Calculated properties

According to HISS, cadmium lanthanum manganese oxide (CdLa2MnO6) (space group R3) (ordered R3 structure with 71% unlike-atom pairs) has a calculated energy gap of 4.46 eV.
According to GFN1-xTB (tight binding), ordered Al0.8Ga0.2As (space group I-4) has a K0 of 65 GPa.
According to MS0, Lu6Te2S (space group C2/m) has an electronic DOS in a window of about ±0.2 eV centered on the Fermi energy of 1.028 states/eV per atom.
At the TPSS level, LaYSbBi (space group R3m) shows an electronic DOS in a window of about ±0.2 eV centered on the Fermi energy of 0.153 states/eV per atom and a mean Fermi velocity ⟨vF⟩ of 5.876 10⁵ m/s.
According to SevenNet-0 (machine-learned potential), Y4Co2Sn5 intermetallic (space group C2/m) (under biaxial strain of -0.5% in the (010) plane) has an atomic volume of 23.6 Å^3/atom.
According to DD-r2SCANH, NaP3O8 (space group C2/m) has a calculated minimum vertical band gap of 9.159 eV and a median energy of optical transitions of 17.92 eV.
At the GGA-PBEsol level, MgCd2SSe2 (space group Imm2) (remark: without LO-TO splitting) shows a highest-frequency Γ mode without LO–TO splitting of 328 cm^-1.
According to r2SCAN+D3(BJ), YOBr (space group R-3m) has an atomic volume of 20.8 Å^3/atom.
According to BEEF-vdW, TaNb2Ni2Al7 (space group Cm) has a calculated energy gap of 0.00 eV.
At the r²SCAN level, TiTa7 intermetallic (space group P4/mmm) shows a crystallographic density Dx of 15.19 g/cm3, a mean nearest-neighbour distance of 2.855 angstrom, an a-axis lattice constant of 4.676 angstrom, a c lattice constant of 6.571 angstrom and a mean Ta-site bond distance (CN = 8) of 2.857 angstrom.
According to M06-HF, Pb2Mg2SSe3 (space group P4mm) has a calculated minimum vertical band gap of 6.152 eV.
According to r²SCAN, titanium palladium cobalt silicide (TiPd2CoSi4) (space group Pm) has a crystallographic density Dx of 6.449 g/cm3, a mean nearest-neighbour distance of 2.352 angstrom, an a-axis lattice constant of 5.518 angstrom, a b-axis lattice constant of 3.657 angstrom, a c lattice constant of 5.607 angstrom and a conventional unit cell angle β of 100.6 °.
According to GGA-PBEsol, Ga2CS (space group P-4m2) has a lowest Γ-point phonon frequency excluding acoustic modes (imaginary reported as negative) of 146.4 cm^-1.
According to HSE, silver gold bismuth antimonide (Ag2Au6BiSb) (space group C2) has an atomic volume of 19.5 Å^3/atom.
According to GGA-PBEsol, Mn2W5 intermetallic (space group C2/m) has a total magnetic moment per atom of 0.26 μB/atom.
According to LAK, strontium iron chromium selenide (Sr2FeCrSe6) (space group Fm-3m) has a total magnetic moment per atom of 0.75 μB/atom.
At the SevenNet-l3i5 (machine-learned potential) level, ordered In0.2Al0.8P0.8Sb0.2 (space group Imm2) (constrained to the InAl4P4As lattice) shows a K0 of 81 GPa.
According to HSE, Nb4GaC2 (space group R-3m) has an electronic DOS in a window of about ±0.2 eV centered on the Fermi energy of 0.351 states/eV per atom.
According to WC, uranium tungsten nitride (UWN4) (space group P4/mmm) has an electronic DOS in a window of about ±0.2 eV centered on the Fermi energy of 0.373 states/eV per atom.
At the SevenNet-l3i5 (machine-learned potential) level, Sr4NbSb3O14 (space group Cm) (under biaxial strain of +1% in the (001) plane) shows an atomic volume of 14.8 Å^3/atom.
At the r²SCAN level, Sc2Ag (space group I4/mmm) shows a formation energy from the elements of -0.14 eV per atom.
According to PET-OMat-S+D3(BJ) (machine-learned potential), antiperovskite Sr3GeO (space group Pnma) has an atomic volume of 25.5 Å^3/atom. Experimentally, Sr3GeO (Pnma) has a volume of 25.73 Å³/atom (diffraction).
At the PBEsol+SOC level, Ti2Ag3 intermetallic (space group I4/mmm) (under 15 GPa pressure) shows a total magnetic moment per atom of 0.25 μB/atom.
At the r²SCAN level, tin lead cadmium selenide (Sn2PbCdSe4) (space group Cmmm) shows a K0 of 56 GPa.